| Crystal | Symmetry | System | Theory | Remark | Result | observed |
|---|---|---|---|---|---|---|
| Cd₃Zn₃Se₅Te | P3m1 | - | SevenNet-l3i5 (machine-learned potential) | - | V/N 28 Å3/atom | - |
| Mg₂GaN | R3̄m | - | BEEF-vdW | - | average DOS within approximately ±0.2 eV of the Fermi level 0.276 states/eV per atom; mean magnitude of the group velocity on the Fermi surface 5.651 10⁵ m/s; Hill-averaged shear modulus GH 32.03 GPa; Young's modulus (Voigt–Reuss–Hill average) 81.26 GPa; c11 156.3 GPa; c12 40.37 GPa | - |
| Ir₃Zn₄ | R3̄m | - | LDA | - | average DOS within approximately ±0.2 eV of the Fermi level 0.652 states/eV per atom | - |
| MgHgZn3S5 | Imm2 | - | PET-MAD-S 1.6 (machine-learned potential) | - | Hill-averaged shear modulus GH 25.36 GPa; Young's modulus (Voigt–Reuss–Hill average) 67.58 GPa; Poisson's ratio νH in the Hill approximation 0.333; longitudinal acoustic velocity (polycrystalline average) 4.733 km/s; polycrystalline transverse sound velocity 2.370 km/s; Debye temperature ΘD from the average sound velocity 285.1 K | - |
| Ti₅Rh₄Pt | P4/mmm | - | optB88-vdW | doubtful: it includes the strain energy of another functional's geometry | formation energy per atom -0.8 eV/atom | - |
| ZnAu₂Ga | P6₃/mmc | - | PBEsol | - | V/N 17 Å3/atom | - |
| magnesium titanium trioxide (MgTiO₃) | R32 | ordered, space group R32, 12% unlike pairs | PBEsol | - | V/N 11 Å3/atom | MgTiO3 (R-3): volume 10.25 Å³/atom (diffraction) |
| Pd₃Sb₄ | C2/m | at p = 7.5 GPa | PET-MAD-S 1.6 (machine-learned potential) | - | V/N 20 Å3/atom | - |
| K₄Li₂AlGaP₄ | I222 | at p = 2 GPa | HSE06 | - | longest Ga–neighbour distance in the first coordination sphere 2.420 angstrom; volumetric change -5.546 % | - |
| Sb₅BP₆ | C2/m | - | PBEsol | - | theoretical density 5.315 g/cm^3; average distance from each atom to its closest neighbor 2.428 angstrom; cell parameter a 22.03 angstrom; b 3.876 angstrom; lattice constant c 6.128 angstrom; β (conventional cell) 105.9 degrees | - |
| SrPbLa₂CoTe₂O₁₂ | R3 | in the unit cell of BaSrLa₂CoTe₂O₁₂ | PBEsol | - | highest spin moment of any atom 2.505 μ_B | - |
| YScAu₂Si₂ | P3m1 | at p = 4 GPa | MACE-MPA-0 (machine-learned potential) | - | V/N 18 Å3/atom | - |